crystal, symmetry, system, method, remark, result, experiment
ReRh2, Cmcm, at 7.5 GPa, HSE06, -, volume 13.4 Å³/atom, -
Ba₃Lu₄O₉, "R3, rhombohedral", -, MACE-MPA-0 (machine-learned potential), -, energy of formation -3.41 eV/atom, -
ordered In₀.₈Ga₀.₂As, "R3m, rhombohedral", -, PBEsol, -, lowest optical phonon at the zone centre (negative if imaginary) 31.43 cm⁻¹; mean lattice thermal conductivity at 300 K 14.34 W/(m K); lattice thermal conductivity across the c axis at 300 K 14.82 W/(m K); mean lattice thermal conductivity at 300 K with a single isotope of each element 14.38 W/(m K), -
CaCu₄P₂, "R3̄m, rhombohedral", -, SOGGA, -, volume 14.2 Å³/atom, -
ordered Hg₀.₂Mg₀.₈Se₀.₈Te₀.₂, "Imm2, orthorhombic", -, PET-OMAD-S (machine-learned potential), -, bulk modulus 44 GPa, -
MgSiAs₂, "Pna2₁, orthorhombic", -, r2SCAN+D3(BJ), doubtful: it includes the strain energy of another functional's geometry, energy of formation -0.41 eV/atom, -
WV3S8, P-6m2, -, r2SCAN+D3(BJ), -, energy of formation -1.09 eV/atom, -
Zr₃AuZn₂, "P4mm, tetragonal", -, PBEsol, -, energy of formation -0.31 eV/atom, -
lonsdaleite (C), "P6₃/mmc, hexagonal", lonsdaleite-type starting structure, r2SCAN+rVV10, -, energy relative to the diamond structure 27.63 meV/atom, -
TiPt2In, P4/mmm, -, SOGGA, -, volume 16.3 Å³/atom, -
Sc3In3AlN7, R3m, -, r2SCAN, -, density 6.249 g/cm³; mean distance to the nearest neighbour 2.235 Å; lattice constant a 3.190 Å; lattice constant c 54.67 Å; mean distance from the Al site to its 6 nearest neighbours 2.145 Å, -
NaCu2PSe4, I-42m, -, r2SCANh, -, volume 22.3 Å³/atom, -
Ta2VC3, P4/mmm, -, PET-OMat-S (machine-learned potential), -, volume 10.6 Å³/atom, -
Pb6CdSe7, I4/mmm, +1% biaxial strain in the (110) plane, MACE-MPA-0 (machine-learned potential), -, "energy relative to the unstrained cell 1.781 meV/atom; mean in-plane stress, positive in tension 0.936 GPa", -
N₃Cl, "Cmc2₁, orthorhombic", -, vdW-DF3-opt2, -, volume 16.5 Å³/atom, -
MnCoTe, "F4̄3m, cubic", +1.5% [111] uniaxial strain, PET-OMat-S (machine-learned potential), -, "energy relative to the unstrained cell 1.369 meV/atom; uniaxial stress, positive in tension 1.783 GPa", -
K₂HfCl₂I₄, "C2/m, monoclinic", +2.4% [001] uniaxial strain, PBEsol, -, calculated smallest direct gap 2.083 eV, -
ordered Al₀.₅In₁.₅SiS, "C2, monoclinic", -, mBEEF, -, hole mass (harmonic mean over directions) 0.338 m_e; energy of mixing from Al2SiS and In2SiS in the I-42d structure -8.032 meV/atom, -
AlB₃Sb₄, "R3m, rhombohedral", -, PET-MAD-S 1.6 (machine-learned potential), -, lowest optical phonon at the zone centre (negative if imaginary) 54.66 cm⁻¹, -
AlNbO₄, "P2/c, monoclinic", +2% equibiaxial strain in (100), G0W0+BSE, -, binding energy of the lowest direct exciton 0.667 eV; energy of the lowest bright exciton 4.346 eV; refractive index at 589 nm with excitons 2.285, -
Sc₂GeC, "R3m, rhombohedral", -, MACE-MPA-0 (machine-learned potential), -, elastic constant C44 53.04 GPa; Poisson's ratio (Hill average) 0.246; longitudinal speed of sound in a polycrystal 6.263 km/s; transverse speed of sound in a polycrystal 3.633 km/s; elastic Debye temperature 470.1 K, -
WO2Cl2, Pmc21, -3% biaxial strain in the (100) plane, mTASK, -, calculated smallest direct gap 2.482 eV, unstrained WO2Cl2 (Cc): band gap = 2.8 eV (UV-vis diffuse reflectance)
Cs2AgAuTe2, P-6m2, -, HSE06, -, volume 37.4 Å³/atom, -
Hf₂RhCu, "P4/mmm, tetragonal", -, r2SCAN, -, volume 17.0 Å³/atom, -